Computed values

compound & symmetry & case & method & volume per atom [Å³ per atom] & experiment \\
\hline
tin dioxide & P21/c, monoclinic & - & DFT (r2SCAN) & 13.9 & SnO2 (P42/mnm): volume 11.91 Å³/atom (diffraction) \\
Ba2Pt3AuSn4 & P-4m2 & - & HSEsol+SOC & 23.7 & - \\
ZrFeMnGe2 & I-4m2, tetragonal & - & CHGNet 0.3.0 (machine-learned potential) & 15.3 & - \\
KSc2I6 & P-31m & - & DFT (r2SCAN) & 42.4 & - \\
Ga5Ni2RhRu2 & R-3m, rhombohedral & +0.5% uniaxial deformation along [0001] & DFT-PBEsol & 12.9 & - \\
PtCo2Ti3Si3 & Cm, monoclinic & - & DFT (r2SCAN) & 14.7 & - \\
NiSrS2O & Cmcm, orthorhombic & - & r2SCAN+rVV10 & 16.8 & - \\
Cu3Ni2Co2 & Imm2, orthorhombic & at a pressure of 4 GPa & PET-OMat-S (machine-learned potential) & 11.0 & - \\